{"formula": "monoclinic In2SeS", "sg": "Cm, no. 8", "case": "2D form, 1 monolayer", "xc": "vdW-DF-cx", "remark": "doubtful", "reciprocal of the direction-averaged inverse hole effective mass [m0]": 3.697}
{"formula": "trigonal Mo2SSe3", "sg": "P3m1, no. 156", "case": "Sb replacing Se (Sb_Se) (site 3 of 3), 1-in-12 replacement", "xc": "DFT (LDA)", "remark": "doubtful: it includes the strain energy of another functional's geometry", "substitution energy [eV]": 2.0}
{"formula": "trigonal YSc2N3", "sg": "P-3m1, no. 164", "case": "neutral Sc vacancy (V_Sc), relative to the pure elements, supercell of 24 atoms", "xc": "DFT (PBE)", "remark": "doubtful: it includes the strain energy of another functional's geometry", "defect formation enthalpy ΔH_f [eV]": 9.6}
{"formula": "B-phase vanadium dioxide", "xc": "PW91", "magnetic moment per atom [μB/atom]": 0.3}
{"formula": "monoclinic silver carbonate", "xc": "DFT (r2SCAN)", "mean atomic volume [Å3/atom]": 13, "observed": "volume 12.57 Å³/atom (diffraction)"}
{"formula": "orthorhombic cobalt monoboride", "sg": "Pnma, no. 62", "case": "(001) face, film 5.8 angstroms in thickness", "xc": "DFT (PBE)", "electron work function [eV]": 5.1}
{"formula": "hexagonal NbSiC2", "sg": "P6_3mc, no. 186", "case": "neutral C vacancy (V_C) (next to 1 Nb and 3 Si), relative to the pure elements, supercell of 32 atoms", "xc": "PET-MAD-S 1.6 (machine-learned potential)", "defect formation enthalpy ΔH_f [eV]": 2.4}
{"formula": "orthorhombic HfNbC2", "sg": "Pmmn, no. 59", "case": "(010) face, film 6.9 angstroms in thickness", "xc": "WC", "electron work function [eV]": 3.7}